First-principles data

compound; symmetry; case; method; formation energy [eV per atom]; experiment
TiCoSn; F-43m; -; rVV10; -0.27; -
ZrS3; P21/m; -; PBE; -1.24; formation enthalpy = -619.8 kJ/mol, or -1.606 eV/atom (powder, assessed value from Chemical Thermodynamics of Zirconium)
CdI2-type germanium(II) iodide; -; -; r²SCAN; -0.31; formation enthalpy = -92 kJ/mol (298 K)
cotunnite-type PbBr2; Pnma; -; HSE06; -1.00; formation enthalpy = -278.7 kJ/mol (orthorhombic, 298 K)
rubidium metaborate (RbBO2); R-3c; -; PBE; -2.27; formation enthalpy = -971 kJ/mol, or -2.516 eV/atom (298 K)
calcite-type manganous carbonate; -; -; r2SCAN+D4; -1.78; formation enthalpy = -1.853 eV/atom (298 K)
CsTa3O6(SeO3)2; P-3m1; -; rVV10; -2.29; -
double perovskite Cs2TlAgBr6; -; -; LAK; -1.21; -
Pb4Ga4GeS12; P-421c; -; vdW-DF-cx; -0.63; -
bismuth zinc oxyborate (Bi2ZnB2O7); Pba2; -; vdW-DF-cx; -1.87; -
yuanjiangite (AuSn); -; -; PBEsol; -0.20; formation enthalpy = -30.8 kJ/mol (solution calorimetry)
beta-gallium monosulfide; P63/mmc; on the r2SCAN+rVV10 structure; RPA; -0.81; formation enthalpy = -196 kJ/mol
AlB2-type hafnium diboride; -; -; PBE; -1.01; formation enthalpy = -328.5 kJ/mol (298 K, fluorine bomb calorimetry)
Heusler Pd2TiSn; Fm-3m; -; r²SCAN; -0.61; -
CuAlTe2; I-42d; -; AM05; -0.28; -
A15 trimolybdenum silicide; Pm-3n; -; LAK; -0.29; formation enthalpy = -117 kJ/mol (298 K)
inverse spinel magnesium thioindate; Imma; -; HSE06; -0.95; -
Yb2CdS4; Fd-3m; -; rVV10; -1.44; -
B2 TiRu; -; -; revPBE+D3; -0.79; formation enthalpy = -154 kJ/mol, or -0.798 eV per atom (by calorimetry)
brucite MDH; -; -; HSEsol; -1.86; formation enthalpy = -924.5 kJ/mol (brucite, 298 K, calorimetry)
WCl4; C2/m; -; optB88-vdW; -1.10; formation enthalpy = -443.5 kJ/mol
bismuthyl iodate (BiO(IO3)); Pca21; -; revPBE+D3; -0.75; -
chalcopyrite silver indium disulfide; -; -; optB88-vdW; -0.46; -
tetragonal uranium disilicide; -; -; BEEF-vdW, with its ensemble's spread; -0.40; formation enthalpy = -128.1 kJ/mol (tellurium reaction calorimetry)